[PBEsol] ordered Ge0.25Si0.75O2 (P-4), (001) biaxial strain, ε = +2.4%: volume = 15.9 Å³/atom
[MACE-MPA-0 (machine-learned potential)] Cs3Sr (Pm-3m): volume = 96.0 Å³/atom
[CHGNet 0.3.0 (machine-learned potential)] CoNi3Si8 (C2/m), (100) biaxial strain, ε = +1%: volume = 13.1 Å³/atom
[PBEsol] Sr3HfTi2O9 (P4/mmm), at 2.5 GPa: volume = 12.3 Å³/atom
[PBEsol] Al4Te3 (R-3m): volume = 23.8 Å³/atom
[PBEsol] rocksalt aluminium nitride: volume = 8.3 Å³/atom [expt.: AlN (P63mc): volume = 10.43 Å³/atom (diffraction)]
[PBE] TaAs (I41md): volume = 17.6 Å³/atom
[LDA] AuGa3In2Sb6 (P3m1): volume = 29.7 Å³/atom
[TPSS] Al5BiP4 (I-4): volume = 22.5 Å³/atom
[TPSS] cubic aluminum monophosphide, (110) biaxial strain, ε = +2.4%: volume = 21.4 Å³/atom
[TPSS] Sr2HfPbO6 (Fm-3m), at 5 GPa: volume = 14.3 Å³/atom
[MACE-MPA-0+D3(BJ) (machine-learned potential)] GeHfO8Si2 (P2/m): volume = 9.3 Å³/atom
[rev-vdW-DF2] NbNBr (Pmn21): volume = 21.3 Å³/atom
[PBE] F6LaLu (P2/m), under uniaxial strain of +1.6% in the [010] direction: volume = 16.1 Å³/atom
[rev-vdW-DF2] GeSSeSn (Pmc21), under uniaxial strain of +0.5% in the [001] direction: volume = 24.0 Å³/atom
[PBE] AlGaIn4P6 (Pm), under uniaxial strain of +1.5% in the [100] direction: volume = 24.6 Å³/atom
[PBE] MoW2 (Fmmm), under uniaxial strain of -1.5% in the [100] direction: volume = 15.9 Å³/atom
[MACE-MPA-0 (machine-learned potential)] ordered HgSe0.8Te0.2 (I-4m2), under uniaxial strain of -2% in the [001] direction: volume = 32.1 Å³/atom
[PET-OMat-S (machine-learned potential)] tetragonal lanthanum oxide fluoride: volume = 16.3 Å³/atom [expt.: volume = 16.32 Å³/atom (diffraction)]
[PBEsol] C2Ge2Si3Sn (Pmm2): volume = 16.6 Å³/atom
[PBE+U] CrGeLiO4 (Pnma): volume = 10.6 Å³/atom
[CHGNet 0.3.0 (machine-learned potential)] NiPd (P-3m1): volume = 13.3 Å³/atom
[r²SCAN+D3(BJ)] AlB3As4 (Imm2): volume = 20.6 Å³/atom
[PET-OMat-S (machine-learned potential)] AlAuCu2 (Fm-3m), at a pressure of 2.5 GPa: volume = 13.8 Å³/atom